{"compound": "Ag15Ni2O3", "space_group": "P-3m1", "method": "PBEsol", "maximum atomic magnetic moment μ_max [μB]": 0.80, "spontaneous magnetization [T]": 0.00, "unsigned degree of spin polarisation at EF [%]": 0.0, "E(lowest non-FM order) − E(FM) [meV per magnetic atom]": -39}
{"compound": "ZrCu2Cs2S4", "space_group": "P42/mcm", "method": "r²SCAN", "ΔEf [eV atom⁻¹]": -1.3}
{"compound": "Ti10MgH8", "space_group": "R-3m", "method": "PBE", "crystal density [g/cm3]": 4.17, "formation energy ΔEcp relative to the most competing phases [meV per atom]": 58, "cohesive energy per atom [eV atom⁻¹]": 4.07, "density of states at the Fermi level [per eV per atom]": 0.93}
{"compound": "AlFeBaO4", "space_group": "P63", "method": "r²SCAN+U", "computed minimum direct energy gap [eV]": 3.63}
{"compound": "AlMgY", "space_group": "Imma", "method": "PBE", "crystal density [g/cm3]": 3.40, "formation energy ΔEcp relative to the most competing phases [meV per atom]": 45, "cohesive energy per atom [eV atom⁻¹]": 3.33, "density of states at the Fermi level [per eV per atom]": 0.77}
{"compound": "TiSi2O6", "space_group": "C2/c", "method": "r²SCANh", "computed minimum direct energy gap [eV]": 5.73, "crystal density [g/cm3]": 2.65}
{"compound": "WOCl2", "space_group": "C2/m", "experimental value": "WOCl2 (phase not stated): formation enthalpy = -648 kJ/mol, or -1.68 eV/atom (298 K)", "method": "r²SCAN+rVV10", "ΔEf [eV atom⁻¹]": -1.5}
{"compound": "Li2CuO2", "space_group": "C2/m", "experimental value": "Li2CuO2 (Immm): formation enthalpy = -780.6 kJ/mol, or -1.618 eV/atom (powder, 298 K, HCl solution calorimetry at room temperature)", "method": "r²SCAN", "ΔEf [eV atom⁻¹]": -1.5}